compound  space group  case  experiment  functional  remark  volume [Å³ per atom]
SrPdSb2O6  R3  -  -  rSCAN  -  15.1
LuScGa2O6  P-3  -  -  MACE-MPA-0 (machine-learned potential)  -  11.6
Mn7Ga2O6  C2/m  -  -  HSE06  -  13.5
Mg2Hg3S4Se  Imm2  -  -  MACE-MPA-0 (machine-learned potential)  -  26.3
InAlO3  Pm-3m  -  -  SevenNet-0 (machine-learned potential)  -  10.3
B7NP6  I-4m2  -  -  r2SCAN  -  10.8
Mo6Co7  R-3m  under uniaxial strain of +1.6% in the [0001] direction  unstrained Mo6Co7 (R-3m): volume 12.90 Å³/atom (diffraction)  SevenNet-0 (machine-learned potential)  -  12.8
MnNiZn6  Fm-3m  -  -  MACE-MPA-0 (machine-learned potential)  not the ground state  13.6
Ca4CdSn2  R-3m  pressurized to 8 GPa  -  PET-MAD-S 1.6 (machine-learned potential)  -  26.4
ScGe2BiSe5  R3m  -  -  r2SCAN+rVV10  -  25.4
KLiSeO4  Imm2  F-43m atomic arrangement  -  PBEsol  -  18.7
Y2Ni3InGe4  P-4m2  -  -  MACE-MPA-0 (machine-learned potential)  -  17.5
Hf2Zr2Al3  P6/mmm  +1% isotropic strain within the (0001) plane  -  r2SCAN  -  19.7
Ca2Pd2Zn  Immm  -  -  HSE12  -  21.8
YSc2In2N5  Immm  -  -  r2SCAN  -  12.6
LaY2B6  R-3m  +2% biaxial strain in the (0001) plane  -  PBEsol  -  12.8